DFT results

| Compound | Space group | System | Method | Remark | Volume [A^3/atom] | measured |
|---|---|---|---|---|---|---|
| GaIn2N2As | P3m1 | - | GGA-PBE | - | 18.6 | - |
| PbSi7 | I-42m | - | GGA-PBE | - | 22.4 | - |
| D022 Pd$_{3}$In | - | I4/mmm starting geometry (form 2) | PET-OMAD-S (machine-learned potential) | - | 15.6 | - |
| TaNbN2 | P3m1 | -1% uniaxial strain along [11-20] | GGA-PBEsol | - | 10.4 | - |
| stishovite (SiO2) | P42/mnm | - | RPBE+D3 | - | 8.1 | volume = 7.76 Å³/atom (diffraction) |
| CrW$_{2}$CN$_{2}$ | Amm2, orthorhombic | - | r²SCAN | - | 9.6 | - |
| PtSeTe | P3m1 | -1.2% uniaxial strain along [11-20] | MACE-MPA-0 (machine-learned potential) | doubtful: it relaxed to a cell whose proportions differ from the given one's by over 8% | 23.9 | - |
| Zn$_{3}$S$_{2}$Se | P3m1, trigonal | - | GGA-PBEsol | - | 20.3 | - |
| rock-salt HfC | Fm-3m, cubic | (001) in-plane biaxial strain of -0.5% | PW91 | - | 12.5 | - |
| HfGe2SiO8 | Cmmm | +2.4% uniaxial strain along [010] | GGA-PBEsol | - | 9.9 | - |
| In$_{2}$GaAs$_{3}$ | Imm2, orthorhombic | - | r²SCAN | - | 26.5 | - |
| NbRu$_{2}$Al | Fm-3m, cubic | - | r²SCAN | - | 14.6 | volume = 14.43 Å³/atom (diffraction) |
| Co$_{3}$Cu$_{3}$Sn$_{2}$ | R-3m, rhombohedral | - | MACE-MPA-0 (machine-learned potential) | - | 13.5 | - |
| RuRhAl$_{2}$ | P4/mmm, tetragonal | - | DFT-LDA | - | 12.9 | - |
| Pt2Al3 | P-3m1 | - | GGA-PBE | - | 16.3 | - |
| Fe5Pt3Ni2 | P4/mmm | - | PET-OMat-S (machine-learned potential) | - | 12.7 | - |
| ordered Cd$_{0.75}$Zn$_{0.25}$Se | P3m1, trigonal | (0001) in-plane biaxial strain of -2.25% | GGA-PBEsol | - | 26.0 | - |
| Sm$_{2}$Mn$_{5}$Si$_{8}$ | P-3m1, trigonal | - | GGA-PBE | - | 15.1 | - |
| IrPtSi2 | Pmn21 | -0.5% uniaxial strain along [100] | PET-OMAD-S (machine-learned potential) | - | 14.4 | - |
| ordered W$_{0.4}$Mo$_{0.6}$ | C2/m, monoclinic | under uniaxial strain of +1% in the [001] direction | r²SCAN | - | 15.9 | - |
| LiIO3 | P63 | - | GGA-PBE | - | 13.9 | volume = 13.44 Å³/atom (diffraction) |
| WVP$_{2}$Cl$_{2}$ | P-6m2, hexagonal | - | rev-vdW-DF2 | - | 16.7 | - |
| Mn$_{3}$Fe$_{3}$Sn$_{2}$N$_{2}$ | P-4m2, tetragonal | (100) in-plane biaxial strain of +1.6% | PET-OMat-S (machine-learned potential) | - | 12.4 | - |
| body-centered cubic Ti | - | - | PET-OMAD-S (machine-learned potential) | - | 16.5 | volume = 17.68 Å³/atom (298 K, diffraction) |
| Cu3TaAs2I2 | Cmm2 | at 3 GPa | GGA-PBE | - | 23.7 | - |
| InSb$_{3}$Se$_{3}$Te$_{3}$ | R3m, rhombohedral | - | PET-OMat-S+D3(BJ) (machine-learned potential) | - | 28.6 | - |
| ordered W$_{0.75}$Mo$_{0.25}$Si$_{2}$ | Cmmm, orthorhombic | - | PET-MAD-S 1.6 (machine-learned potential) | - | 13.3 | - |
| ZrO$_{2}$ | P4$_{2}$/nmc, tetragonal | (001) in-plane biaxial strain of -1% | vdW-DF-cx | - | 11.0 | unstrained ZrO2 (P42/nmc): volume = 11.13 Å³/atom (diffraction) |
| ordered Ba$_{0.5}$Ca$_{0.5}$TiO$_{3}$ | Fm-3m, cubic | (111) in-plane biaxial strain of -1.5% | SevenNet-0 (machine-learned potential) | - | 12.2 | - |
| ordered TiS$_{1.75}$Se$_{0.25}$ | R3m, rhombohedral | - | PET-OMAD-S (machine-learned potential) | - | 18.8 | - |
| AlB$_{3}$P$_{4}$ | P-43m, cubic | under uniaxial strain of +3% in the [111] direction | DFT-LDA | - | 13.7 | - |
| Cs$_{2}$MoZnF$_{6}$ | Fm-3m, cubic | - | MACE-MPA-0 (machine-learned potential) | - | 24.6 | - |